Simulation summary

- CdZn3Te4 (#38): Stillinger-Weber (force field) (remark: without LO-TO splitting) highest phonon wavenumber at q = 0 (without LO–TO splitting) 297 cm-1
- LaY2Si6 (#191), on the lattice of Ca2LaSi6: HSE06 (remark: doubtful) near-Fermi-level density of states (DOS, window half-width ≈ 0.2 eV) 0.452 states/eV per atom
- CaZnBr2 (R-3m): AM05 calculated bandgap energy 2.45 eV
- NaCl-type gallium telluride, +2.25% biaxial strain in the (001) plane: PET-MAD-S 1.6 (machine-learned potential) (remark: without LO-TO splitting) highest phonon wavenumber at q = 0 (without LO–TO splitting) 111 cm-1; vs measured: unstrained GaTe (monoclinic layered, C2/m): highest zone-centre phonon = 280 cm⁻¹ (300 K, Raman spectroscopy)